First-principles data

Q: What does PBEsol give for Ta5Ni [C2/m, no. 12]?
A: The mean atomic volume is 16.5 Å3/atom.

Q: What does HSE06 give for Ca2LaSc [P4mm, no. 99]?
A: The elastic stiffness constant C44 is 19.55 GPa, the Voigt-Reuss-Hill Poisson ratio ν_VRH is 0.239, the polycrystalline longitudinal elastic wave velocity v_l is 3.884 km s⁻¹, the transverse elastic wave velocity in the polycrystal is 2.275 km s⁻¹ and the Debye temperature (elastic) is 224.4 K.

Q: What does HSE06 give for WMoO6 [R3m, no. 160] (+2% uniaxial strain along [0001]) (remark: without LO-TO splitting)?
A: The top zone-centre optical mode is 1086 cm-1.

Q: What does rVV10 give for As4S3O [P1, no. 1]?
A: The lowest optical-branch frequency at the BZ center (negative for an imaginary mode) is 47.34 cm-1.

Task: estimate the HSE06 result for RuGaGe [F-43m, no. 216].
Answer: elastic stiffness constant C44 26.28 GPa, Voigt-Reuss-Hill Poisson ratio ν_VRH 0.434, polycrystalline longitudinal elastic wave velocity v_l 4.611 km s⁻¹, transverse elastic wave velocity in the polycrystal 1.572 km s⁻¹ and Debye temperature (elastic) 208.9 K

Task: estimate the AM05 result for Fe7Ga [I4/mmm] (+3% biaxial strain in the (110) plane).
Answer: density of electronic states g(E) within roughly 0.2 eV on either side of the Fermi level 0.724 states/eV per atom, electron spin polarization in an energy window around E_F -35.33 % and maximum atom-resolved spin moment 2.463 μB

Q: What does revTPSS give for Zr2ZnIn [Cmmm, no. 65]?
A: The enthalpy of formation is -0.31 eV atom⁻¹.

Task: estimate the LDA result for L21 ZrCu2In.
Answer: mean atomic volume 15.4 Å3/atom
When it is measured, the volume is 16.15 Å³/atom (diffraction).

Task: estimate the TM result for C15 ZrCo2 [Fd-3m] (-1.6% uniaxial strain along [001]).
Answer: mean atomic volume 13.2 Å3/atom
When unstrained ZrCo2 (Fd-3m) is measured, the volume is 13.89 Å³/atom (diffraction).

Q: What does PBEsol give for ZrTaSi [I4/mmm]?
A: The B_0 is 166 GPa.

Task: estimate the PBEsol result for HfPb2 [P4/nmm, no. 129] (remark: doubtful: the cell is unstable against strain in DFT).
Answer: elastic stiffness constant C11 95.93 GPa, elastic stiffness constant C12 70.98 GPa, elastic stiffness constant C13 59.33 GPa, elastic stiffness constant C33 107.5 GPa and elastic stiffness constant C44 -60.47 GPa

Q: What does PBEsol give for B3 BeSe (+3% biaxial strain in the (001) plane, other dimensions held)?
A: The ΔE vs. the undeformed cell is 16.12 meV/atom and the average in-plane stress (tensile positive) is 4.888 GPa.

Task: estimate the PBEsol result for In2O3 [C2/m, no. 12] (remark: without LO-TO splitting).
Answer: top zone-centre optical mode 627 cm-1
Experiment gives In2O3 (cubic bixbyite, Ia-3) a highest zone-centre phonon of 628 cm⁻¹ (powder, 300 K, Raman scattering).

Q: What does r2SCAN+SOC give for Sc2ZnC [P63/mmc]?
A: The density of electronic states g(E) within roughly 0.2 eV on either side of the Fermi level is 0.850 states/eV per atom.

Task: estimate the r2SCAN+D3(BJ) result for CuAlCOCl4 [P-1] (-1% uniaxial strain along [100]).
Answer: lattice parameter a 6.624 Å, b-axis length 6.916 Å, lattice parameter c 8.502 Å, ρ_calc 2.369 g/cm3, ⟨d_NN⟩ 1.847 Å and shortest Cu nearest-neighbour distance 1.800 Å
When CuAlCOCl4 (P-1) is measured, a = 6.875, b = 7.009, c = 8.736 Å (single crystal, 298 K, single-crystal X-ray diffraction, on the paper's own axes).

Task: estimate the PBEsol result for Zn6S5Se [R3m, no. 160] (remark: without LO-TO splitting).
Answer: top zone-centre optical mode 336 cm-1